First-principles data

[LDA] In3BP2As2 (Amm2) (remark: doubtful: it includes the strain energy of another functional's geometry): heat of formation = 0.06 eV per atom
[r2SCAN] CrCu₃Te₂Se₂ (Cmm2): heat of formation = -0.26 eV per atom
[r2SCAN] Cu₂AlTlSe₄ (I4̄): heat of formation = -0.52 eV per atom
[PET-OMat-S (machine-learned potential)] HfNb₂TaC₄ (P2/m): heat of formation = -0.70 eV per atom
[vdW-DF2] SrSnTeO6 (P312): heat of formation = -1.93 eV per atom
[r2SCAN] TiIrP (F4̄3m): heat of formation = -1.07 eV per atom
[HSE06] ScWV₄ (F4̄3m): heat of formation = 0.16 eV per atom
[PBEsol] InAl₂P₂Sb (I4̄m2): heat of formation = -0.25 eV per atom
[PBEsol+D3(BJ)] H₆O₂ICl (R3m): heat of formation = -0.94 eV per atom
[vdW-DF-cx] Sn3C5 (P-43m): heat of formation = 1.11 eV per atom
[r2SCAN] CsPtH₂ (Cmcm): heat of formation = -0.37 eV per atom
[PBEsol] Sc₂BiSbO₈ (Cmmm): heat of formation = -2.25 eV per atom
[HSE06] Mg₂OsRuO₈ (P2): heat of formation = -1.47 eV per atom
[LDA] V₃Al (Pm3̄n) (remark: doubtful): heat of formation = -0.13 eV per atom
[r²SCAN+rVV10] AlInO2Cl2 (Pmm2) (remark: doubtful: it includes the strain energy of another functional's geometry): heat of formation = -2.12 eV per atom
[BEEF-vdW] Te2P2S (R-3m): heat of formation = 0.18 eV per atom
[r²SCAN+D3(BJ)-ATM] BaBeSiO₄ (Cm) (remark: doubtful: it includes the strain energy of another functional's geometry): heat of formation = -3.21 eV per atom
[OFR2] InSi₂ (R3̄m): heat of formation = 0.24 eV per atom
[PET-MAD-S 1.6 (machine-learned potential)] LiPF₆ (Fm3̄m): heat of formation = -2.96 eV per atom [experimental value: LiPF6 (R-3): formation enthalpy -2296 kJ/mol (298.15 K)]
[rVV10] Cd₂Hg₂SSe₂Te (C2) (remark: doubtful: it includes the strain energy of another functional's geometry): heat of formation = -0.31 eV per atom
[PET-OMat-S (machine-learned potential)] Cs2Rb2AuBr3 (Cmmm): heat of formation = -1.49 eV per atom
[HSE06] Sn₃GeTe₄ (P3m1) (remark: doubtful: it includes the strain energy of another functional's geometry): heat of formation = -0.15 eV per atom
[rev-vdW-DF2] CuAu₂BiIn (P3m1) (remark: doubtful: it includes the strain energy of another functional's geometry): heat of formation = 0.03 eV per atom
[r²SCAN+D3(BJ)] CaGa₂P₂O₇ (R32) (remark: doubtful: it includes the strain energy of another functional's geometry): heat of formation = -2.20 eV per atom
[LDA] Cs₃VO₄ (Imm2): heat of formation = -2.40 eV per atom
[MS0] CaZrIr2 (P4/mmm): heat of formation = -0.54 eV per atom
[PBEsol] TiAu₂ (I4/mmm): heat of formation = -0.49 eV per atom
[vdW-DF2] Sr₄ZnCdAs₄ (Cm): heat of formation = -1.01 eV per atom
[r2SCAN] VInBiF₆ (P3): heat of formation = -2.49 eV per atom
[HSE06] Mg3Ir2RuIn3 (P-62m): heat of formation = -0.19 eV per atom
[PBEsol] TiRhAl₂ (P6̄m2): heat of formation = -0.52 eV per atom
[PET-OMAD-S (machine-learned potential)] Pb₃CdSeTe₃ (Amm2): heat of formation = -0.36 eV per atom